Calculated properties

When NaHoP₄O₁₂ (No. 14) is calculated with a search for hops corrected in HSE06 (with a learned potential, which alone relaxed some or all structures), the energy barrier for interstitial hydrogen migration in three dimensions with the HSE06 hybrid functional is 0.89 eV.
We ran DFT-PBEsol on KNa₃GeNb₂TeO₁₂ (No. 12) and found that its modulus of elasticity in shear is 78 GPa and its elastic modulus is 193 GPa.
We ran r2SCAN+rVV10 on BaIn₂Al₂ (No. 139) and found that its average volume per atom is 26 Å^3/atom.
When interstitial H in CuBe2AlTe4 (Pmn21) is calculated with r2SCAN+rVV10, against HSE06's band edges, the donor ionization energy is 1.70 eV, the acceptor ionisation energy (E_A − E_V) is 0.51 eV, the deepest defect energy level (above the VBM or below the CBM, whichever is closer) is 0.51 eV and the formation energy of H_i⁺ at the VBM is 1.44 eV.
We ran r2SCAN+rVV10 on SnS (No. 40) and found that its average volume per atom is 24 Å^3/atom. As measured, SnS (Pnma) has a volume of 24.19 Å³/atom (diffraction).
When Ba₃SiTe₅ (No. 140) is calculated with DFT-r2SCAN, the theoretical band gap E_g is 0.7 eV.
We ran r2SCAN+U on a neutral missing Ni atom in columbite-type NiV₂O₆ and found that its net moment change per monovacancy (ΔM_vac) is -4 μ_B.
We ran r2SCAN+U on MnRh₂O₄ (No. 227) and found that its average volume per atom is 12 Å^3/atom.
We ran r2SCAN+U+rVV10 on Ni₂TiRe₂TeO₁₄ (No. 143) and found that its average volume per atom is 13 Å^3/atom.
When Cs₃K(TeO₃)₂ (No. 147) is calculated with r2SCAN+rVV10, the average volume per atom is 23 Å^3/atom.
When the (110) facet of CsTlF₃ (No. 225) is calculated with r2SCAN+rVV10, the γ_surf is 0.3 J/m².
When Cd₁₂Zn₃InNTe₁₅ (No. 160) is calculated with DFT-HSE06, the theoretical minimum vertical gap between the valence and conduction bands is 1.16 eV, the theoretical density is 5.74 g/cm³ and the energy relative to competing phases is 62 meV atom⁻¹.